We ran DFT (PBEsol) on HfO₈Sn₃ [C2/m, #12] (biaxial ε_∥ = +0.8%, (001) plane) and found that its mean atomic volume is 12 A^3/atom.
When an ultrathin sheet of As (in-plane uniaxial ε = +2%, ⊥ shortest lattice translation) is calculated with DFT (PBEsol), the E_vac − E_VBM is 4.2 eV.
When unstrained As2FeLiO7 (C2) is measured, the ordered moment is 4.28 μB (for Fe, incommensurate spiral structure, neutron powder diffraction). When As₂FeLiO₇ [C2, #5] (cell parameters taken from LiAlAs₂O₇) is calculated with DFT (PBEsol), the maximum atom-resolved spin moment is 3.969 μB.
When AlCu₂GaO₄ [P3̄m1, #164] (biaxial ε_∥ = -2%, (0001) plane) is calculated with DFT (PBE), the conduction-band effective mass is 0.53 m₀.
We ran PBE+D3(BJ) on O₂PbZn [P4/nmm, #129] (biaxial ε_∥ = +2%, (001) plane) and found that its theoretical minimum direct energy gap is 0.716 eV.
We ran PET-MAD-S 1.6 (machine-learned potential) on CMg₂ [Fm3̄m, #225] and found that its Voigt–Reuss–Hill shear modulus is 74.11 GPa, its E_Hill is 174.9 GPa, its C11 is 272.7 GPa, its C12 is 0.41 GPa, its C44 is 48.11 GPa and its Poisson's ratio from the Hill-averaged bulk and shear moduli is 0.180.
Measurements on Se (P3221) at ambient pressure find a highest zone-centre phonon of 237 cm⁻¹ (Raman-active A1 mode). When trigonal Se (at p = 2 GPa) is calculated with PBE+D3(BJ) (remark: without LO-TO splitting), the highest optical phonon frequency at Γ is 201 cm⁻¹.
We ran PET-OMat-S (machine-learned potential) on BeZn2SSe2 [P3m1] and found that its C44 is 29.17 GPa, its Poisson's ratio from the Hill-averaged bulk and shear moduli is 0.287, its v_L (polycrystal) is 4.887 km s⁻¹, its S-wave velocity of the polycrystalline material is 2.668 km s⁻¹ and its θ_D from elastic constants is 323.8 K.